First-principles data

Ni2Ge (#194) | HSE06 | formation energy: -0.3 eV/atom [experiment: Ni2Ge (Pnma): formation enthalpy -26.3 kcal/mol (298 K)]
NbB (#11) | PBEsol | volume: 11 Å³/atom [experiment: NbB (Cmcm): volume 11.39 Å³/atom (diffraction)]
Co4Ca2B4ON (#65), +1.2% uniaxial strain along [100] | CHGNet 0.3.0 (machine-learned potential) | energy relative to the unstrained cell: 0.596 meV/atom | uniaxial stress, positive in tension: 1.497 GPa
Heusler InAu2Hf | AM05 (remark: without LO-TO splitting) | highest zone-center phonon: 130 cm-1
AgPN2 (#122) | PBEsol | elastic constant C13: 165.6 GPa | elastic constant C33: 275.1 GPa | elastic constant C44: 106.4 GPa | Poisson's ratio (Hill average): 0.315 | longitudinal speed of sound in a polycrystal: 6.996 km/s | transverse speed of sound in a polycrystal: 3.633 km/s
InPtPd2 (P4/mmm) | SOGGA11 | elastic constant C13: 142.4 GPa | elastic constant C33: 200.3 GPa | elastic constant C44: 73.32 GPa | Drude plasma energy (mean over directions): 5.023 eV | Drude plasma energy (in the basal plane): 4.795 eV | Drude plasma energy (along c): 5.451 eV
ZnCoMn2 (#99), at 5 GPa | r2SCAN | magnetic moment: 2.0 μB/atom
cubic antiperovskite InMn3N | PBEsol | volume: 11 Å³/atom
AgSr2Sb (#166) | PBEsol (remark: doubtful: the gap is so narrow that the bands may be crossed or inverted) | calculated smallest direct gap: 0.199 eV
AuCs2As (#63), +0.75% biaxial strain in the (001) plane | r2SCAN | lowest optical phonon at the zone centre (negative if imaginary): 31.92 cm⁻¹
SnSi7 (R3m), -3% biaxial strain in the (0001) plane, other dimensions held | MS0 | calculated band gap: 0.0 eV
ZnAgAu2 (#123), at 9 GPa | r2SCAN+SOC | volume: 15 Å³/atom